triclinic SnPbGe2Si2 (P-1) / DFT (r2SCAN) / enthalpy of formation: 0.16 eV/atom
monoclinic ScAg3As2O8 (C2/m) / SevenNet-0 (machine-learned potential) / enthalpy of formation: -1.33 eV/atom
hexagonal Pd3Ag3Sn2 intermetallic (P-6m2) / AM05 / enthalpy of formation: -0.28 eV/atom
orthorhombic Cd2ZnS2Te (Imm2) / DFT (LDA) / enthalpy of formation: -0.58 eV/atom
2H-ScCuO2 / DFT (r2SCAN) / enthalpy of formation: -2.62 eV/atom
orthorhombic TiCu intermetallic (Pmma) / DFT (LDA) (remark: doubtful: it includes the strain energy of another functional's geometry) / enthalpy of formation: -0.06 eV/atom; vs lab value: TiCu (P4/nmm): formation enthalpy = -22.2 kJ/mol (powder, calorimetry)
rhombohedral CaPtAuIn intermetallic (R3m) / DFT (r2SCAN) / enthalpy of formation: -0.71 eV/atom
monoclinic FePtNi10 intermetallic (C2/m) / r2SCAN+rVV10 / enthalpy of formation: -0.06 eV/atom
monoclinic AsSb3Se4Te2 (Pm) / r2SCAN+rVV10 / enthalpy of formation: -0.15 eV/atom
CaPdRhGe2 (I-4m2) / DFT (LDA) / enthalpy of formation: -0.79 eV/atom
rhombohedral Te2P2S (R-3m) / BEEF-vdW / enthalpy of formation: 0.18 eV/atom
Gd2MnNi2 (Immm) / MACE-MPA-0 (machine-learned potential) (remark: doubtful: it relaxed to a cell whose proportions differ from the given one's by over 8%) / enthalpy of formation: -0.26 eV/atom
RhCu (I41/amd) / hybrid DFT (HSE06) (remark: doubtful: it includes the strain energy of another functional's geometry) / enthalpy of formation: 0.06 eV/atom
Pb2ZnO2Br2 (C2/m) / BEEF-vdW / enthalpy of formation: -1.28 eV/atom
hexagonal HfZrCSe (P63mc) / DFT-PBEsol / enthalpy of formation: -1.30 eV/atom
monoclinic CdHgZn2Te4 (cadmium mercury zinc telluride) (Cm) / r2SCAN+D4 (remark: doubtful: it includes the strain energy of another functional's geometry) / enthalpy of formation: -0.43 eV/atom
tetragonal CaMgPH (P4/nmm) / DFT-PBEsol / enthalpy of formation: -0.78 eV/atom
orthorhombic TaCu intermetallic (Cmcm) / hybrid DFT (HSE06) / enthalpy of formation: 0.17 eV/atom
Zr2TiCu (P4/mmm) / PET-MAD-S 1.6 (machine-learned potential) (remark: doubtful: it relaxed to a cell whose proportions differ from the given one's by over 8%) / enthalpy of formation: -0.05 eV/atom
In2AlGaTe2Se2 (P1) / DFT (LDA) (remark: doubtful: it includes the strain energy of another functional's geometry) / enthalpy of formation: -0.36 eV/atom
MoSi2-type Ti2Pd (I4/mmm) / RPA@r2SCAN / enthalpy of formation: -0.46 eV/atom
monoclinic ZnCdSn3O8 (zinc cadmium tin oxide) (Cm) / r2SCAN+D3(BJ) / enthalpy of formation: -1.70 eV/atom
tetragonal Mo2RhAl intermetallic (P4/mmm) / PET-OMAD-S (machine-learned potential) / enthalpy of formation: -0.22 eV/atom
monoclinic InGaAlPTe3 (Cm) / SCAN (remark: doubtful: it includes the strain energy of another functional's geometry) / enthalpy of formation: -0.40 eV/atom
trigonal KRhS2 (potassium rhodium sulfide) (P-3m1) / PET-MAD-S 1.6 (machine-learned potential) / enthalpy of formation: -0.97 eV/atom
rhombohedral Rh4As4SeS3 (R3) / DFT-PBEsol / enthalpy of formation: -0.68 eV/atom
trigonal SrNi2Sb2 (strontium nickel antimonide) (P-3m1) / DFT (LDA) / enthalpy of formation: -0.42 eV/atom
V5Al (Cmmm) / DFT (LDA) / enthalpy of formation: -0.11 eV/atom
rhombohedral K2H6GeO6 (R-3) / RPA@r2SCAN / enthalpy of formation: -1.44 eV/atom
trigonal LaAgCdAs2 (lanthanum silver cadmium arsenide) (P3m1) / optB88-vdW / enthalpy of formation: -0.69 eV/atom
orthorhombic TiMoCu2 intermetallic (Imm2) / WC (remark: doubtful: it includes the strain energy of another functional's geometry) / enthalpy of formation: 0.17 eV/atom
tetragonal CaMgSb (calcium magnesium antimonide) (I4/mmm) / DFT (r2SCAN) / enthalpy of formation: -0.86 eV/atom